| formula | space group | expt. | functional | volume [Å³ per atom] |
|---|---|---|---|---|
| Mg$_9$Ni$_7$Sn$_8$ | F$\bar{4}$3m | - | r2SCAN | 19 |
| VW$_8$In | R3m | - | r2SCAN | 16 |
| BiAlTeO6 | Pna21 | - | r2SCAN | 12 |
| CoIrP | F-43m | - | r2SCAN | 13 |
| CsCoGaRuO$_6$ | C222$_1$ | - | r2SCAN+rVV10 | 16 |
| Ba4CaSi2Sb | I4/mcm | - | r2SCAN | 37 |
| SrRhGe3 | Cmmm | - | r2SCAN | 21 |
| AgAsO3 | F-43m | AgAsO3 (Pca21): volume 13.57 Å³/atom (diffraction) | r2SCAN | 11 |
| Ba9As2Se6 | C2/m | - | r2SCAN | 38 |
| Ba$_3$NiNb$_2$O$_9$ | P$\bar{3}$m1 | - | r2SCAN | 14 |
| Ru$_5$Os$_3$PdPt | R3m | - | r2SCAN | 14 |
| Zr$_4$NbMo$_{12}$SbO$_{48}$ | P31m | - | r2SCAN+rVV10 | 15 |
| Co2Ni4Pt3 | C2/m | - | r2SCAN | 12 |
| SrLa7Cr4Ru4O24 | P1 | - | r2SCAN | 12 |
| Ba$_5$Ta$_{24}$O$_{63}$(BO$_3$) | P1 | - | r2SCAN | 13 |
| Ti$_4$Au$_5$C$_3$ | Pmmn | - | r2SCAN | 14 |